{"formula": "rhombohedral InNa2S4Sc", "sg": "R-3m, #166", "case": "(01-18) facet", "xc": "r2SCAN+rVV10", "IP [eV]": 5.48}
{"formula": "orthorhombic CuO4Tc", "sg": "Cmcm, #63", "case": "(1 1 0) facet", "xc": "r2SCAN+U+rVV10", "surface formation energy [J/m²]": 0.47}
{"formula": "tetragonal strontium oxyorthosilicate", "sg": "P4/ncc, #130", "xc": "r2SCAN+U ΔSCF, scaled to measurement", "estimated position of the lowest-energy 4f–5d absorption of trivalent cerium [eV]": 3.04}
{"formula": "orthorhombic lead metaborate", "sg": "Pbcn, #60", "xc": "r²SCAN", "magnetization M [μ_B/atom]": 0.00}
{"formula": "orthorhombic C6NTi7", "sg": "Immm, #71", "xc": "r²SCAN", "atomic volume [Å³/atom]": 10.0}
{"formula": "tetragonal FeNi2Zn", "sg": "P4/mmm, #123", "xc": "r²SCAN", "crystal density [g cm⁻³]": 8.59, "E_hull (compound itself excluded from the hull) [meV atom⁻¹]": 72, "cohesive energy [eV atom⁻¹]": 3.97, "total DOS at the Fermi energy [per eV per atom]": 0.75}
{"formula": "Zn3MoN4", "sg": "Pmn21", "xc": "r²SCAN", "ion-clamped dielectric constant (r²SCAN)": 6.89}
{"formula": "triclinic Co11Mn2Pt7", "sg": "P-1, #2", "case": "(1 -1 0) facet", "xc": "r²SCAN", "surface formation energy [J/m²]": 2.02}
{"formula": "Mn2Fe2GeAs", "sg": "Pmma", "xc": "r²SCAN", "incompressibility [GPa]": 101}
{"formula": "monoclinic Ag2As4NaSi6Y7", "sg": "Cm, #8", "xc": "r²SCAN", "atomic volume [Å³/atom]": 22.1}
{"formula": "monoclinic Cs8HfMo6O24", "sg": "C2/m, #12", "case": "(3 1 -1) facet", "xc": "r²SCAN", "surface formation energy [J/m²]": 0.29}
{"formula": "tetragonal thallium cyanamide", "sg": "I4/mmm, #139", "case": "(0 0 1) facet", "xc": "r2SCAN+rVV10", "surface formation energy [J/m²]": 0.28}
{"formula": "monoclinic GeO4Sn2", "sg": "P21/c, #14", "xc": "HSE", "calculated E_gap [eV]": 2.46}
{"formula": "trigonal Cd41Hg5Te", "sg": "P3, #143", "xc": "r2SCAN+rVV10", "crystal density [g cm⁻³]": 9.08, "E_hull (compound itself excluded from the hull) [meV atom⁻¹]": 21, "cohesive energy [eV atom⁻¹]": 1.30, "total DOS at the Fermi energy [per eV per atom]": 0.23}
{"formula": "monoclinic Ge2MoO6", "sg": "P21/c, #14", "case": "(2 1 -1) facet", "xc": "r2SCAN+U", "surface formation energy [J/m²]": 1.33}
{"formula": "rhombohedral thallium(I) metaborate", "sg": "R-3c, #167", "xc": "r2SCAN+rVV10", "atomic volume [Å³/atom]": 15.1, "experiment": "TlBO2 (P41): volume 15.91 Å³/atom (diffraction)"}